DFT results

According to PBE, rutile-type zinc(II) fluoride has a static k value of 8.6.
According to revPBE+D3, BeAlSiO4(OH) (P21/c) has a unit-cell parameter a of 4.647 Å, a lattice constant b of 14.318 Å, a lattice constant c of 4.795 Å and an angle between the a and c axes of 100.21 degrees. In experiments on BeAlSiO4(OH) (P21/c), c = 4.633 Å (euclase, monoclinic, single crystal, 300 K, P21/a setting, single-crystal XRD, on the paper's own axes).
At the AM05 level, BiO9SmW2 (Pnma) shows an average volume per atom of 14.2 Å^3/atom. As measured, it has a volume of 14.09 Å³/atom (293 K, diffraction).
According to AM05, CsGdHgSe3 (Cmcm) (remark: in its own antiferromagnetic order) has a magnetization M of 0.00 μB/atom.
According to PET-OMat (a learned potential that was trained on PBE), at its own relaxed structure and not DFT's, rock-salt NaF (Fm-3m) has an average volume per atom of 12.9 Å^3/atom. Experiment gives it a volume of 12.49 Å³/atom (341 K, diffraction).
According to HSE06, orthorhombic strontium hafnium oxide (Pnma) has a formation enthalpy of -3.46 eV per atom. Measurements on SrHfO3 (Pnma) find a formation enthalpy of -426.26 kcal/mol (298 K).
According to r2SCAN+rVV10, lithium perchlorate (Pnma) has a formation enthalpy of -0.71 eV per atom. Experimentally, LiClO4 (Pnma) has a formation enthalpy of -381 kJ/mol, or -0.6581 eV/atom (298.15 K, evaluated thermochemical table).
At the revTPSS level, vacancy-ordered double perovskite Rb2TeBr6 (Fm-3m) shows a unit-cell parameter a of 10.984 Å. In the lab, it shows a = 10.713 Å (X-ray diffraction).
At the revPBE+D3 level, iron(III) selenite (P6_3/m) (remark: D3 may have made this false) shows a calculated smallest direct gap of 1.23 eV.
At the r2SCAN, corrected for spin-orbit coupling level, iridarsenite (IrAs2) (P21/c) shows a calculated band gap Eg of 0.87 eV. Measurements on it find an optical gap of 1.0 eV (300 K, direct, approximate).
At the r2SCANh level, Pd(IO3)2 (Pbca) shows a unit-cell parameter a of 6.002 Å, a lattice constant b of 6.118 Å and a lattice constant c of 14.834 Å. Experiment gives it a = 5.839, b = 6.037, c = 15.071 Å (293 K, diffraction, on the paper's own axes).
According to r2SCAN+D3, erbium disilicide (P6/mmm) has a formation enthalpy of -0.56 eV per atom.
At the revTPSS level, CoFe2Ga (F-43m) shows an average volume per atom of 11.2 Å^3/atom. Experimentally, CoFe2Ga (Fm-3m) has a volume of 11.99 Å³/atom (diffraction).
At the HSEsol level, AlB2-type titanium diboride (P6/mmm) shows an orientation-averaged shear modulus G of 289 GPa, a polycrystalline elastic modulus E of 647 GPa, a Poisson's ratio of a randomly oriented polycrystal of 0.119, an elastic modulus C11 of 726 GPa, an elastic modulus C12 of 73.5 GPa and an elastic modulus C13 of 115 GPa. Measurements on TiB2 (P6/mmm) find a shear modulus of 259 GPa (polycrystal, dynamic resonance), a Young's modulus of 540 GPa (ceramic, density 4.5 g/cm3), a Poisson's ratio of 0.11 (298 K), a C11 of 654.4 GPa (single crystal, 300 K), a C12 of 48.98 GPa (single crystal, 300 K) and a C13 of 101 GPa (hexagonal).
According to PBEsol, In4P6S18 (P2_1/c) has a formation enthalpy of -0.39 eV per atom.
According to r2SCAN0, Gd4GaSbS9 (Aea2) (remark: in its own antiferromagnetic order) has a magnetization M of 0.00 μB/atom.
At the HSEsol level, BRe3 (Cmcm) (remark: from a calculation that gave no moduli) shows an elastic modulus C11 of 663 GPa, an elastic modulus C12 of 307 GPa, an elastic modulus C13 of 315 GPa, an elastic modulus C33 of 635 GPa, an elastic modulus C44 of -35.6 GPa and an elastic modulus C66 of 269 GPa.
According to BLYP, Be3Al2Si6O18 beryl has a static k value of 5.7. As measured, Be3Al2Si6O18 (P6/mcc) has a static permittivity of 6.75 (beryl).
According to revTPSS, B2 AgSc (Pm-3m) has a unit-cell parameter a of 3.395 Å. Measurements on it find a = 3.412 Å (CsCl type, 298 K).
According to r2SCANh, brunogeierite (iron(II) orthogermanate) has a local spin moment on Fe of 3.49 μ_B. In experiments on it, the ordered moment is 4.05 μB (for Fe, the largest amplitude of a modulated moment, at 1.8 K, by neutron diffraction, on a powder).
According to LAK, In2Li2S6Si (Cc) has an average volume per atom of 22.9 Å^3/atom. Experiment gives it a volume of 21.87 Å³/atom (296 K, diffraction).
At the r2SCAN+D4 level, B2 GaRh (Pm-3m) shows a formation enthalpy of -0.75 eV per atom. As measured, it has a formation enthalpy of -146.4 kJ/mol (powder, high-temperature direct synthesis calorimetry).
At the revPBE level, PrScO3 (Pnma) shows a high-frequency dielectric constant ε∞ of 4.90.
According to HSE06, BBi3O9Te (P6_3) has a formation enthalpy of -1.41 eV per atom.